GaAl2AsSb2 (Imm2, no. 44) by PET-OMat-S (machine-learned potential) -> Debye characteristic temperature from elastic data 289.9 K
Y3Pt4 intermetallic (R-3, no. 148) by DFT-PBEsol -> ΔHf -1.17 eV atom⁻¹
double perovskite Sr2MgWO6 (I4/m, no. 87) by MACE-MPA-0 (machine-learned potential) -> ΔE (vs. P4/mbm phase) -154.8 meV atom⁻¹
gold cadmium vanadium fluoride AuCdVF6 (P-31c, no. 163) by PBE+U -> computed lowest unoccupied minus highest occupied band energy on the Brillouin-zone sampling grid (can exceed the band gap, 0 if smaller than 0.1 eV) 0.71 eV
WZ GaAs, (0001) biaxial strain, ε = -1.5% by RPBE (remark: without LO-TO splitting) -> highest-frequency Γ mode without LO–TO splitting 256 1/cm; vs experiment: GaAs (P63mc): highest zone-centre phonon 267 cm⁻¹ (nanostructure, Raman scattering at room temperature)
NiAl7 intermetallic (C2/m, no. 12), (001) biaxial strain, ε = -1.5% by DFT-r2SCAN -> computed energy gap 0.00 eV
CdHgCl4, sheet by DFT-PBE -> electron affinity 5.05 eV
Ge3Sn8C3 (Cm, no. 8) by DFT-PBE -> theoretical density 5.886 g/cm^3, ⟨dNN⟩ 2.334 Å, cell parameter a 18.28 Å, length of lattice vector b 4.016 Å, unit cell dimension c 10.02 Å, cell angle beta (conventional cell) 112.5 degrees
lanthanum yttrium scandium oxide LaYSc2O6 (I-42m, no. 121), (110) biaxial strain, ε∥ = +1.5%, ε⊥ = 0 by DFT-PBEsol -> computed Eg (direct) 3.102 eV
B2NAs (R3m) by DFT-PBE -> density of states N(E) averaged over approximately EF ± 0.2 eV 0.032 states/eV per atom
SrCoAsO2 (P4/mmm) by revPBE -> total magnetic moment per atom 0.37 Bohr magnetons per atom
PdCo intermetallic (R-3m, no. 166) by DFT (LDA) -> density of states N(E) averaged over approximately EF ± 0.2 eV 1.072 states/eV per atom, mean carrier speed at the Fermi energy 3.597 10⁵ m/s, spin polarization ratio near the Fermi energy -72.76 %, maximum local spin moment 1.831 μB; vs experiment: PdCo (alloy, Fm-3m): ordered moment 2 μB (for Co, neutron diffuse scattering)
CuH4NiO4 (P-1, no. 2) by rVV10 -> cell parameter a 3.259 Å, length of lattice vector b 4.591 Å, unit cell dimension c 5.484 Å, theoretical density 3.889 g/cm^3, ⟨dNN⟩ 1.188 Å
lanthanum lutetium oxide La5LuO9 (R3, no. 146) by rSCAN -> me* 1.23 m_e
Heusler Co2MnGa by DFT (LDA) -> density of states N(E) averaged over approximately EF ± 0.2 eV 0.591 states/eV per atom, mean carrier speed at the Fermi energy 1.980 10⁵ m/s, spin polarization ratio near the Fermi energy 63.33 %, maximum local spin moment 2.926 μB; vs experiment: ordered moment 3 μB (L21, for Mn)
lead germanide PbGe3 (P3m1, no. 156) by PET-OMAD-S (machine-learned potential) -> Hill-averaged shear modulus GH 18.38 GPa, VRH Young's modulus 48.70 GPa, C11 73.69 GPa, C12 34.51 GPa, C13 25.83 GPa, C33 98.02 GPa